Hg3BeTe3S in #160; PET-OMat-S (machine-learned potential); isotropic shear modulus μ (Hill approximation) 14.62 GPa; aggregate Young's modulus Y (VRH) 38.97 GPa; highest phonon frequency at q = 0 for the cell used in the calculation 514.8 cm^-1; BeHg3Te4–BeHg3S4 mixing energy (P-43m endmembers as reference) 13.60 meV/atom; Poisson's ratio (Voigt–Reuss–Hill average) 0.333; longitudinal wave velocity of the polycrystalline aggregate 2.884 km/s
FeLaF6 in #225, -0.8% biaxial strain in the (110) plane; PET-OMat-S (machine-learned potential) (remark: without LO-TO splitting); highest-frequency Γ mode without LO–TO splitting 590 cm^-1
magnesium aluminum oxide in #63; r²SCAN; cell parameter a 2.775 Å; b-axis length 9.170 Å; lattice parameter c 9.372 Å; ρ 3.962 g/cm^3; mean nearest-neighbour (NN) spacing 1.899 Å; minimum distance from Mg to its nearest neighbors 2.016 Å; vs experiment: a = 2.798, b = 9.253, c = 9.446 Å (single crystal, single-crystal X-ray diffraction, on the paper's own axes); MgAl2O4 (Fd-3m): density = 3.6 g/cm³
Cs2LaAgI6 in P-3m1; r²SCAN+D4; electron effective mass m* 0.83 m_0
W3Si4 in #139, +3.38% shear strain between [110] and [001]; MS0; density of states N(E) averaged over approximately E_F ± 0.2 eV 0.156 states/eV per atom; strain energy 10.96 meV/atom; shearing stress (τ) 7.595 GPa
Zn2SrO3 in #71; HSE; ΔE_f -1.93 eV per atom
BaAsF in Cmcm; r²SCAN+SOC; average volume per atom 24.0 Å³ per atom
CsRb3K2Tl2Te4 in Pm; HSE; ρ 3.994 g/cm^3; mean nearest-neighbour (NN) spacing 3.410 Å; cell parameter a 5.969 Å; b-axis length 5.639 Å; lattice parameter c 17.19 Å; β (conventional cell) 95.04 °
ScAl2Si2 in P-3m1; sX-LDA; density of states N(E) averaged over approximately E_F ± 0.2 eV 0.303 states/eV per atom
NaSr2AsO in P4/mmm; r²SCAN; average volume per atom 22.8 Å³ per atom
HfAl2SrO6 in #146; BLYP; calculated minimum vertical band gap 4.888 eV
ordered ZnSe0.25Te0.75 in #160; DFT-LDA; average volume per atom 25.9 Å³ per atom
antifluorite magnesium silicide, +1.2% uniaxial strain along [001]; HSE; ρ 1.985 g/cm^3; mean nearest-neighbour (NN) spacing 2.752 Å; minimum distance from Mg to its nearest neighbors 2.752 Å; d_max from Mg to its first coordination shell 2.752 Å; mean lateral strain ε_lat -0.184 %; vs experiment: unstrained Mg2Si (cubic, Fm-3m): density = 1.94 g/cm³ (298 K)
V2GaYO8 in #82; HSE; calculated E_gap 3.38 eV
Na2RbH3 in #71, on the lattice of CsNa2H3; GGA-PBEsol (remark: without LO-TO splitting); highest-frequency Γ mode without LO–TO splitting 902 cm^-1
TaWMo2N4 in P-3m1, at 6 GPa; SevenNet-0 (machine-learned potential); average volume per atom 10.3 Å³ per atom
In3AlP4 in I-42m, -2.4% biaxial strain in the (100) plane, other dimensions held; r²SCAN; frequency of the lowest Γ-point optical mode (negative values denote imaginary frequencies) 72.44 cm^-1; ⟨ε_∞⟩ 8.693; static refractive index n(0) averaged over directions 2.948
GaAgFr2F6 in #225, -0.75% biaxial strain in the (111) plane; GGA-PBEsol; average volume per atom 17.2 Å³ per atom
Fe2MnGd2 in #71, at 5 GPa; GGA-PBEsol; average volume per atom 16.3 Å³ per atom
RhCuS2 in #166; SevenNet-l3i5 (machine-learned potential); average volume per atom 18.4 Å³ per atom
CoMo2P in #38, on the lattice of Ta2CoP; HISS; calculated E_gap 0.00 eV
TaV2MoC4 in #160; SOGGA11; ΔE_f -0.58 eV per atom
ZrZn6O8 in #225; PBEsol+U+D3(BJ)-ATM; average volume per atom 10.5 Å³ per atom
MgCa3O in #221, on the lattice of Ba3MgO; HISS; density of states N(E) averaged over approximately E_F ± 0.2 eV 0.389 states/eV per atom